First-principles data

Compound	Symmetry	Case	Functional	Remark	Result	experimental value
hexagonal Zr₅ZnSn₃	P6₃/mcm	In substitutional on Sn (In_{Sn}), 1 of 12 replaced	r²SCAN	-	D(E) averaged from about 0.4 eV below to about 0.4 eV above E_F 0.708 states/eV per atom	-
orthorhombic V₁₂Ga₃Sn	Pmmm	neutral vanadium vacancy defect (Va_{V}) (site 4 of 5), 32-atom cell, μ_i = μ_i(pure element)	LDA	doubtful: it includes the strain energy of another functional's geometry	energy of formation 2.01 eV	-
tetragonal FeGa₃	P4₂/mnm	Pb substitutional on Ga (Pb_{Ga}) (2-fold site), 4.17% Pb substitution	PBEsol	doubtful: the moment doesn't fit the electron count, so bands are partly filled on this k-mesh	calculated largest energy gap near the Fermi level 0.217 eV; calculated occupied-unoccupied gap 0.000 eV	-
trigonal Y₃Ni₂AuIn₃	P31m	La substitutional on Y (La_{Y}), 1 of 9 replaced	optB88-vdW	doubtful: it includes the strain energy of another functional's geometry	energy of substitution 0.13 eV	-
(112̄0)-oriented trigonal SrCoAsO₆ surface	P312	9.7 Å thin film	PET-OMat-S+D3(BJ) (machine-learned potential)	-	E_surf 0.80 J/m^2	-
LiVF6	C2/m	-	r2SCAN+D3(BJ)	-	average volume per atom 12.3 A^3/atom	-
α-NaVO3	C2/c	(110) surface, 13.8 Å film	HISS	-	calculated E_gap 5.29 eV	bulk NaVO3 (C2/c): band gap = 3.1 eV (powder, 295 K, diffuse reflectance)
rhombohedral LaYSbBi	R3m	Zr substitutional on La (Zr_{La}), 25% Zr substitution	LDA	-	D(E) averaged from about 0.4 eV below to about 0.4 eV above E_F 0.318 states/eV per atom	-
trigonal TiV₃In₂C₂	P3m1	Zr substitutional on Ti (Zr_{Ti}), 1 of 4 replaced	PBEsol	-	energy of substitution 0.45 eV	-
tetragonal YPt₂Ge₂	P4/nmm	-	N12	-	D(E) averaged from about 0.2 eV below to about 0.2 eV above E_F 0.533 states/eV per atom	-
Zr2W2C3	R-3m	Hf substituting for W, 1 in 8	PET-OMat-S (machine-learned potential)	-	energy of substitution -0.81 eV	-
orthorhombic HfNbTi₂O₈	Immm	-	PBEsol	-	D(E) averaged from about 0.4 eV below to about 0.4 eV above E_F 0.462 states/eV per atom; spin polarisation of the electronic states near the Fermi level 25.52 %; max. atomic spin moment m_s 0.195 Bohr magnetons	-
hexagonal NiCl₂	P6₃mc	atomically thin sheet, 1-layer	MS2	-	magnetization M 0.67 Bohr magnetons per atom	-
Cs2PdSb2	C2/c	Cu substituting for Pd, 1 in 6	HSE06	-	calculated largest energy gap near the Fermi level 1.165 eV; calculated occupied-unoccupied gap 0.000 eV	-
Ag3MnF7	-	(010) film, about 11 Å thick (on the ordered crystal's own axes)	r²SCAN	-	conduction band minimum below the vacuum level 4.85 eV	-
triclinic Au₂SeCl₂	P1̄	-	r²SCAN	-	average volume per atom 24.5 A^3/atom	-
monoclinic SnPt₃S₃Se₅	Pm	neutral S vacancy defect (Vac_{S}) (next to 1 Pt and 2 Sn), 24-atom supercell	B1WC	-	calculated largest energy gap near the Fermi level 1.008 eV; calculated occupied-unoccupied gap 1.008 eV	-
monoclinic Na₂BaSrB₂O₆	Cm	-	r²SCAN	doubtful	hole eff. mass (directional harmonic avg.) 2.429 m_0	-
cubic Mo₁₂Sn₃Pb	Fm3̄	-	PBEsol	-	average volume per atom 16.3 A^3/atom	-
(110)-oriented monoclinic In₅S₇ surface	C2/m	7.2 Å thin film	HSE06	-	ionization potential (IP) 5.20 eV	-
rhombohedral Ta₄MoS₃Se₇	R3m	neutral S vacancy defect (Vac_{S}) (site 3 of 3), 45-atom supercell	HSE06+D3(BJ)	-	D(E) averaged from about 0.4 eV below to about 0.4 eV above E_F 0.398 states/eV per atom	-
orthorhombic Nb₅Si₃	Fmmm	Pb substitutional on Nb (Pb_{Nb}) (4-fold site), 1 of 20 replaced	r²SCAN	-	lattice parameter a 9.352 angstrom; cell parameter along the b axis 9.356 angstrom; c 11.90 angstrom; average distance from the impurity site to the 4 nearest atoms 2.677 angstrom; ΔV_atom/V_atom 1.032 %	-
rhombohedral Ti₂RhC	R3̄m	-	PBEsol	-	single-crystal elastic constant C13 142.3 GPa; single-crystal elastic constant C33 374.8 GPa; single-crystal elastic constant C44 69.62 GPa; Hill-averaged Poisson ratio 0.301; speed of sound (longitudinal, polycrystalline) 6.942 km/s; v_t (polycrystal) 3.701 km/s	-
(100)-oriented tetragonal Cs₂MnF₂Cl₄ surface	I4/mmm	3.4 Å thin film	HISS	-	magnetization M 0.33 Bohr magnetons per atom	-